First-principles data

With PET-MAD-S 1.6+D3(BJ) (machine-learned potential), we obtain for CsRbSnF6 (space group P3m1) a Hill shear modulus of 15.21 GPa, a Hill Young's modulus EH of 38.88 GPa, a C11 of 51.23 GPa, a C12 of 22.20 GPa, a C13 of 18.02 GPa and a C33 of 44.93 GPa.
Calculations on ordered In0.8Al0.2N (space group C2/m) with PET-OMat-S (machine-learned potential) yield a Hill shear modulus of 94.91 GPa, a Hill Young's modulus EH of 239.3 GPa, a Poisson's ratio (Voigt–Reuss–Hill average) of 0.261, an isotropic aggregate VP of 6.217 km s⁻¹, an aggregate shear-wave velocity VS of 3.537 km s⁻¹ and a θD from the mean sound velocity of 508.8 K.
Calculations on InGaNAs (space group R3m) with PET-OMat-S (machine-learned potential) yield a Hill shear modulus of 40.55 GPa, a Hill Young's modulus EH of 104.1 GPa, a C11 of 149.5 GPa, a C12 of 51.19 GPa, a C13 of 37.55 GPa and a C33 of 168.2 GPa.
Calculations on GaAlNP (space group P3m1) with DFT (PBEsol) (remark: doubtful) yield a Hill shear modulus of 50.08 GPa, a Hill Young's modulus EH of 131.7 GPa, a C11 of 178.5 GPa, a C12 of 99.37 GPa, a C13 of 72.21 GPa and a C33 of 222.5 GPa.
With MACE-MPA-0 (machine-learned potential), we obtain for RhCo2Ni2 (space group Immm) a Hill shear modulus of 102.6 GPa, a Hill Young's modulus EH of 264.4 GPa, an ω_max(Γ) of the simulation cell of 224.1 cm^-1, an energy of mixing ΔE_mix (reference states: RhCo4 and RhNi4, both in space group Immm) of 3.274 meV/atom, a Poisson's ratio (Voigt–Reuss–Hill average) of 0.288 and an isotropic aggregate VP of 6.018 km s⁻¹.
With PET-MAD-S 1.6 (machine-learned potential), we obtain for SnPbF4 (space group P4/mmm) a Hill shear modulus of 22.36 GPa, a Hill Young's modulus EH of 61.11 GPa, a Poisson's ratio (Voigt–Reuss–Hill average) of 0.367, an isotropic aggregate VP of 4.012 km s⁻¹, an aggregate shear-wave velocity VS of 1.840 km s⁻¹ and a θD from the mean sound velocity of 240.8 K.
With GFN1-xTB (tight binding), we obtain for ordered Sn0.375Ge0.375Si0.25 (space group Fmm2) a Hill shear modulus of 25.22 GPa, a Hill Young's modulus EH of 67.47 GPa, an ω_max(Γ) of the simulation cell of 348.8 cm^-1, an energy of mixing ΔE_mix (reference states: Ge3Si and Sn3Si, both in space group P-4m2) of -156.6 meV/atom, a Poisson's ratio (Voigt–Reuss–Hill average) of 0.338 and a calculated Vickers hardness (empirical relation) of 3.809 GPa.
With PET-OMat-S (machine-learned potential), we obtain for Fe2CoNiB2 (space group Cm) a Hill shear modulus of 107.4 GPa, a Hill Young's modulus EH of 280.1 GPa, an ω_max(Γ) of the simulation cell of 518.0 cm^-1 and an energy of mixing ΔE_mix (reference states: Fe3NiB2 and Co3NiB2, both in space group Fmm2) of 2.493 meV/atom.
Calculations on cubic SrTiO3 with PET-OMat-S+D3(BJ) (machine-learned potential) yield a Hill shear modulus of 113.0 GPa, a Hill Young's modulus EH of 279.1 GPa, a C11 of 330.6 GPa, a C12 of 97.44 GPa and a C44 of 110.7 GPa. When SrTiO3 (Pm-3m) is measured, the shear modulus is 116.8 GPa, the Young's modulus is 267 GPa, the C11 is 318.1 GPa (cubic, single crystal), the C12 is 102.5 GPa (cubic, single crystal) and the C44 is 123.6 GPa (cubic, single crystal).
With EAM (force field), we obtain for beta-Co a Hill shear modulus of 83.96 GPa, a Hill Young's modulus EH of 220.5 GPa, a C11 of 273.0 GPa, a C12 of 158.9 GPa, a C44 of 108.8 GPa and a Poisson's ratio (Voigt–Reuss–Hill average) of 0.313. Measurements on it find a Young's modulus of 199.7 GPa (β (fcc), 298 K), a C11 of 225 GPa (298 K), a C12 of 160 GPa (298 K), a C44 of 92 GPa (298 K) and a Poisson's ratio of 0.337 (β (fcc), 298 K). Measurements on Co (hcp (A3), P63/mmc) find a shear modulus of 79.92 GPa.
With MACE-MPA-0+D3(BJ) (machine-learned potential), we obtain for Ba2SrSi6N2O12 (space group P3) a Hill shear modulus of 42.71 GPa, a Hill Young's modulus EH of 108.0 GPa, an ω_max(Γ) of the simulation cell of 1019 cm^-1, an energy of mixing ΔE_mix (reference states: Ba3Si6N2O12 and Sr3Si6N2O12, both in space group P-3) of 2.104 meV/atom, a Poisson's ratio (Voigt–Reuss–Hill average) of 0.265 and an isotropic aggregate VP of 5.783 km s⁻¹.
With MACE-MPA-0 (machine-learned potential), we obtain for Ba2ZrSnO6 (space group P4/mmm) a Hill shear modulus of 82.98 GPa, a Hill Young's modulus EH of 207.5 GPa, a C11 of 250.3 GPa, a C12 of 91.18 GPa, a C13 of 77.97 GPa and a C33 of 251.9 GPa.